Q: What does GLLB-SC give for C$_{2}$H$_{6}$Zn [P2$_{1}$/c, monoclinic] (at 0.5 GPa)?
A: The calculated electronic band gap is 7.19 eV.

Task: estimate the HSE06 result for Sn$_{2}$YN$_{3}$ [P$\bar{3}$m1, trigonal].
Answer: cell volume per atom 14.2 Å³/atom

Task: estimate the HSE06 result for W$_{3}$NiB$_{4}$ [Cm, monoclinic] (remark: without LO-TO splitting).
Answer: top zone-centre optical mode 762 1/cm

Q: What does r²SCAN give for Ca$_{3}$NBi [P6$_{3}$/mmc, hexagonal] (in the unit cell of Ca$_{3}$NSb)?
A: The lowest Γ-point phonon frequency excluding acoustic modes (imaginary reported as negative) is 55.05 1/cm.

Task: estimate the r²SCAN result for CuAg$_{2}$SbTe$_{4}$ [I$\bar{4}$2m, tetragonal].
Answer: cell volume per atom 31.3 Å³/atom

Q: What does r2SCAN+D3(BJ) give for VSn2S3Se3 [R3] (+1.2% biaxial strain in the (0001) plane)?
A: The unit-cell edge length a is 6.485 Å, the c is 17.31 Å, the ρ$_{calc}$ is 4.909 g cm⁻³, the average nearest-neighbour interatomic distance is 2.480 Å, the shortest Se–neighbor distance in the first coordination shell is 2.647 Å and the longest Se bond length in the first coordination shell is 2.661 Å.

Task: estimate the PBEsol result for Si$_{3}$CSn$_{2}$ [Imm2, orthorhombic].
Answer: E$_{f}$ 0.48 eV atom⁻¹

Task: estimate the AM05 result for TaScSr$_{2}$O$_{6}$ [I4/m, tetragonal].
Answer: E$_{f}$ -3.35 eV atom⁻¹

Q: What does PBEsol give for MgYZnGe2 [P3m1]?
A: The K$_{0}$ is 68 GPa.

When unstrained MgGeO3 (Pbca) is measured, the optical gap is 5.68 eV (polycrystal, 295 K, diffuse reflectance).
Task: estimate the HSE06 result for ilmenite-type MgGeO$_{3}$ [R$\bar{3}$, rhombohedral] (uniaxially strained by +1% along [0001], zero transverse strain).
Answer: calculated electronic band gap 5.84 eV

Task: estimate the PBEsol result for PdBa$_{2}$ [I4/mmm, tetragonal].
Answer: lowest Γ-point phonon frequency excluding acoustic modes (imaginary reported as negative) 33.68 1/cm

Task: estimate the HSE06 result for NiCuTe [F-43m] (-3% biaxial strain in the (001) plane).
Answer: cell volume per atom 16.3 Å³/atom

Q: What does PBEsol give for B$_{2}$AsP [P3m1, trigonal] (4/4 SL)?
A: The κ$_{l}$,avg (300 K) is 317.6 W/mK, the basal-plane (⊥ c) lattice thermal conductivity at T = 300 K is 428.3 W/mK, the c-axis lattice thermal conductivity at 300 K is 96.29 W/mK and the lattice thermal conductivity (κ$_{xx}$ + κ$_{yy}$ + κ$_{zz}$)/3 at 300 K with one isotope per element is 344.4 W/mK.

In experiments on MgCs2Cl4 (Pnma), the volume is 34.72 Å³/atom (diffraction).
Task: estimate the LDA result for MgCs$_{2}$Cl$_{4}$ [I4/mmm, tetragonal].
Answer: cell volume per atom 28.6 Å³/atom

Measurements on unstrained Ca3GeO (Imma) find a band gap of 0.8 eV (powder, diffuse reflectance).
Q: What does TASK give for Ca3GeO [Imma] (+0.75% biaxial strain in the (001) plane)?
A: The calculated electronic band gap is 0.88 eV.

Task: estimate the r²SCAN result for Zn$_{2}$Pt$_{4}$HfMg [P4/mmm, tetragonal].
Answer: N(E) within ~0.2 eV of E$_{F}$ 0.285 states/eV per atom

Task: estimate the r²SCAN result for K2BaSnI6 [R3].
Answer: cell volume per atom 49.2 Å³/atom

Q: What does PET-OMat-S (machine-learned potential) give for ZnHf$_{2}$N [R$\bar{3}$m, rhombohedral] ((0001) biaxial strain, ε = +1.2%)?
A: The total energy per atom referenced to zero strain is 3.939 meV atom⁻¹ and the average in-plane normal stress (+ tensile, − compressive) is 3.314 GPa.

Q: What does PET-OMat-S+D3(BJ) (machine-learned potential) give for Sc2CuAgSe4 [Cm]?
A: The cell volume per atom is 21.3 Å³/atom.

Q: What does PET-MAD-S 1.6 (machine-learned potential) give for PdKRb$_{2}$Cl$_{4}$F$_{2}$ [C2/m, monoclinic]?
A: The E$_{f}$ is -1.89 eV atom⁻¹.

Q: What does BLYP give for MgSnTe2 [R-3m] (at 2 GPa)?
A: The N(E) within ~0.2 eV of E$_{F}$ is 0.025 states/eV per atom.

Task: estimate the r2SCAN+D3(BJ) result for TaCu$_{3}$Se$_{2}$STe [Cm, monoclinic].
Answer: average ε$_{∞}$ 6.883 and directionally averaged long-wavelength refractive index 2.623

Task: estimate the PBEsol result for SnMoO$_{4}$ [P2$_{1}$3, cubic] ((001) biaxial strain, ε = +1.5%).
Answer: total energy per atom referenced to zero strain 0.904 meV atom⁻¹ and average in-plane normal stress (+ tensile, − compressive) 0.559 GPa

Task: estimate the PBEsol result for Li$_{2}$NaS$_{9}$ [Imm2, orthorhombic].
Answer: lowest Γ-point phonon frequency excluding acoustic modes (imaginary reported as negative) 54.11 1/cm